According to HISS+SOC, the (100) surface plane of tetragonal cesium potassium palladium hydride (CsKPdH4) in I-4m2, #119 (12.1 Å thick film) has a computed smallest direct gap of 4.264 eV.

According to MS-B86bl, the tetragonal ordered InAs0.5Sb0.5(110) surface in I-42d, #122 (8.9 Å thick film) has a computed smallest direct gap of 0.894 eV. Experimentally, InAs0.5Sb0.5 (alloy, zinc blende, F-43m) has a band gap of 0.11 eV (film, 5 K, magneto-infrared transmission).

According to HISS, trigonal strontium zinc fluoride (SrZn2F6) in P-31m, #162 has a computed smallest direct gap of 8.429 eV.

According to hybrid DFT (HSE06), a (110) film of BeGeN2 (about 7 Å thick (on the ordered crystal's own axes)) has a computed smallest direct gap of 3.085 eV.

At the hybrid DFT (HSE06) level, Ti3Pt2NiSi3 in Imm2 shows a computed smallest direct gap of 1.347 eV and a hole mass (harmonic mean over directions) of 0.981 m_e.

According to hybrid DFT (HSE06), the orthorhombic Cd5S3SeTe(010) surface in Imm2, #44 (6.4 Å thick film) has a computed smallest direct gap of 1.878 eV.

At the rVV10 level, orthorhombic magnesium tin oxide (MgSn2O3) in Pmm2, #25 shows a computed smallest direct gap of 1.770 eV.

According to HISS, the tetragonal GeHgTe4Tl2(100) surface in I-42m, #121 (4.2 Å thick film) has a computed smallest direct gap of 1.397 eV.

According to DFT (LDA), the trigonal Al4AsN2P(11-20) surface in P3m1, #156 (8.8 Å thick film) has a computed smallest direct gap of 1.013 eV.

According to hybrid DFT (HSE06), the (100) surface of PbSn4S5 in I4 (4.6 Å film) has a computed smallest direct gap of 1.070 eV.

At the HSE06+D3(BJ) level, a sheet of PoSbBr in P3m1 (2 layers) shows a computed smallest direct gap of 0.727 eV.

At the SCAN level, monoclinic IKO3 in P2_1/m, #11 shows a computed smallest direct gap of 3.307 eV. In experiments on IKO3 (P1), the optical gap is 4.02 eV (single crystal, 298 K, optical absorption edge).